formula  space group  system  theory  result  measured
MnHgBr₂  C2/m  cell parameters taken from MnHgCl₂  PBEsol  total magnetic moment per atom 0.00 Bohr magnetons per atom  -
CsGeO  I4/mmm  -  HSE06  DOS within ~0.2 eV of E_F 0.187 states/eV per atom  -
Sr₂YBiO₂Te₃  Cm  under biaxial strain of +2.4% in the (001) plane, other dimensions fixed  PBEsol  calculated minimum direct band gap 1.848 eV  -
Hf₄NbN₄  I4/m  -  PET-OMAD-S (machine-learned potential)  Hill shear modulus 135.5 GPa; Hill Young's modulus E_H 340.6 GPa; C11 431.5 GPa; C12 158.5 GPa; C13 110.5 GPa; C33 479.9 GPa  -
CoPtPd₂Si₅  P3m1  under uniaxial strain of -1.5% in the [0001] direction  AM05  DOS within ~0.2 eV of E_F 0.393 states/eV per atom  -
Ag₂MgCl₂I₂  I4/mmm  at 1.5 GPa  DD-r2SCANH  calculated band-gap energy 3.34 eV  -
WTiO4  I41md  +2.4% biaxial strain in the (001) plane, other dimensions held  PET-MAD-S 1.6 (machine-learned potential)  elastic strain energy 20.61 meV/atom; mean in-plane normal stress in the tension-positive convention 11.95 GPa  -
B2 VRu  Pm-3m  -  PBEsol  mean atomic volume 13.1 Å³/atom  volume 13.50 Å³/atom (diffraction)
YFe₂GeP  I4mm  +2.4% strain along [110], no Poisson relaxation  v2-sregTM  DOS within ~0.2 eV of E_F 0.530 states/eV per atom  -
GeSe₂  I-42d  ε_biax = +0.8% in the (001) plane  evGW@r2SCAN  calculated minimum direct band gap 3.530 eV  unstrained GeSe2 (P21/c): band gap 2.5 eV (crystalline)
Ir7Pt  Fmm2  -3% uniaxial strain along [001]  GFN1-xTB (tight binding)  elastic strain energy 12.54 meV/atom; σ_uniaxial (tensile > 0) -9.197 GPa  -
NiPtAg₄Cu₁₀  Pm  under uniaxial strain of +1.5% in the [001] direction  PBEsol  mean atomic volume 13.1 Å³/atom  -